First-principles data

Compound & Symmetry & Case & Method & Remark & Result & expt. \\
\hline
cubic KCdF3 & Pm-3m & on the lattice of KMnF3 & HSEsol & - & theoretical Eg 4.98 eV & - \\
KNbO3 & Pm-3m & -0.75% biaxial strain in the (110) plane & HSE06@PBE & - & theoretical minimum direct energy gap 3.977 eV & - \\
α-BeBr2 & - & +1.5% uniaxial strain along [001] & PBE+D3(BJ) & without LO-TO splitting & highest Γ-point phonon frequency 585 cm^-1 & unstrained BeBr2 (Ibam): highest zone-centre phonon 585 cm⁻¹ (powder, Raman spectroscopy) \\
Pt3ZnSe4 & - & nanosheet & PBE & - & average distance from each atom to its closest neighbor 2.472 angstrom; out-of-plane distance between the outermost atoms 1.520 angstrom; cell length a 6.804 angstrom; mean bond length between the Zn site and its 4 nearest neighbours 2.570 angstrom & - \\
tetragonal Ba2ZrTiO6 & P4/mmm & +1% uniaxial strain along [110] & rigid-ion Morse (force field) & - & E_strain 0.850 meV atom⁻¹; σ (uniaxial, tension positive) 1.947 GPa & - \\
ordered GeSe0.5Te0.5 & - & nanosheet, +1% biaxial strain in its plane & r²SCAN & - & theoretical minimum direct energy gap 0.890 eV & - \\
Ga4PN3 & P-43m & - & PBE & - & mean atomic volume 13.8 Å^3/atom & - \\
tetragonal Ba2VRuO6 & P4/mmm & +2.4% shear strain between [100] and [001] & PBE & doubtful & DOS spin polarization near EF -3.89 % & - \\
tetragonal Ca2Mn2N & P4/mmm & +1% biaxial strain in the (001) plane, other dimensions held & PBEsol & - & magnetic moment 0.00 μ_B/atom & - \\
orthorhombic MgGeP2 & Pna21 & - & PET-OMat-S (machine-learned potential) & - & ΔEf -0.33 eV per atom & - \\
wurtzite InN & P63mc & -2.25% biaxial strain in the (10-10) plane & PBE & - & lowest Γ-point phonon frequency excluding acoustic modes (imaginary reported as negative) 81.92 cm^-1 & - \\
rhombohedral ordered Mg0.2Zn0.8O & R3m & -0.75% biaxial strain in the (0001) plane & rigid-ion Morse (force field) & - & mean atomic volume 11.6 Å^3/atom & - \\
monoclinic SnSiGeAs4 & P2 & -1.5% biaxial strain in the (001) plane & LDA & - & theoretical Eg 0.00 eV & - \\
tetragonal LuPtSn2 & P4/mmm & - & PBE & doubtful: it includes the strain energy of another functional's geometry & ΔEf -0.56 eV per atom & - \\
Zn2Cd2SeTe3 & R3m & - & PBE & without LO-TO splitting & highest Γ-point phonon frequency 204 cm^-1 & - \\
trigonal InAu2Sb3 & P3m1 & - & PET-OMAD-S (machine-learned potential) & - & VRH shear modulus G 5.64 GPa; Young's modulus (Voigt–Reuss–Hill average) 16.38 GPa; elastic stiffness c11 75.52 GPa; elastic stiffness c12 59.67 GPa; elastic stiffness c13 44.92 GPa; elastic stiffness c33 66.24 GPa & - \\
trigonal Ga5AlAs6 & P3m1 & +1.6% uniaxial strain along [1-100], other dimensions held & HSE06@PBE & - & theoretical minimum direct energy gap 0.785 eV & - \\
hexagonal CaAgAs & P63/mmc & - & MACE-MPA-0 (machine-learned potential) & - & mean atomic volume 22.7 Å^3/atom & CaAgAs (P-62m): volume 21.32 Å³/atom (diffraction) \\
orthorhombic NiSi & Pmmn & - & PBEsol & doubtful: it includes the strain energy of another functional's geometry & total energy with respect to the P213 structure -46.49 meV atom⁻¹ & - \\
rhombohedral Si2CGe & R3m & - & PET-OMat-S (machine-learned potential) & - & mean atomic volume 15.3 Å^3/atom & - \\
trigonal WMoS2Te2 & P3m1 & - & PET-OMat-S+D3(BJ) (machine-learned potential) & without LO-TO splitting & highest Γ-point phonon frequency 426 cm^-1 & - \\
zinc-blende AgCl & - & +1% uniaxial strain along [110] & RPBE & - & mean atomic volume 30.0 Å^3/atom & unstrained AgCl (Fm-3m): volume 21.33 Å³/atom (diffraction) \\
Li2SnN2 & P-3m1 & +1% uniaxial strain along [0001] & PBEsol & - & lowest Γ-point phonon frequency excluding acoustic modes (imaginary reported as negative) 252.9 cm^-1; mean high-frequency relative permittivity 6.281; orientationally averaged refractive index in the long-wavelength limit 2.506; signed birefringence (nε − nω) -0.291 & - \\
orthorhombic CoPtPdMn & Pmmm & - & LDA & not the ground state; doubtful: it includes the strain energy of another functional's geometry & ΔEf 0.04 eV per atom & - \\
orthorhombic HfO2 & Pbcn & - & PBE & - & theoretical minimum direct energy gap 4.830 eV & HfO2 (monoclinic, P21/c): smallest direct gap 5.61 eV (powder, 300 K, diffuse reflectance) \\
hexagonal EuYN2 & P-6m2 & at 5 GPa & HSE06+D3(BJ) & - & largest single-site spin moment (m_max) 5.879 μ_B & - \\
trigonal ordered ZnSe0.5Te0.5 & P3m1 & +3% uniaxial strain along [0001] & GW (G₀W₀@PBEsol) & - & theoretical minimum direct energy gap 0.987 eV & unstrained ZnSe0.5Te0.5 (alloy, F-43m): band gap 2.3 eV \\
rhombohedral Ce2Zn17 & R-3m & - & PET-OMat-S (machine-learned potential) & - & ΔEf -0.24 eV per atom & - \\
tetragonal Zr2Ga & I4/mcm & on the lattice of Zr2Ni & MACE-MPA-0 (machine-learned potential) & without LO-TO splitting & highest Γ-point phonon frequency 227 cm^-1 & - \\
trigonal ordered MgSe0.25Te0.75 & P3m1 & -0.75% biaxial strain in the (0001) plane & vdW-DF-cx & - & theoretical Eg 2.17 eV & - \\
argutite (GeO2) & - & started as Pnnm & r²SCAN & doubtful: it includes the strain energy of another functional's geometry & ΔEf -1.81 eV per atom & formation enthalpy -580.1 kJ/mol (298.15 K) \\
rhombohedral Li2ZrTeO6 & R3 & - & LDA & - & electron effective mass 0.81 m₀ & - \\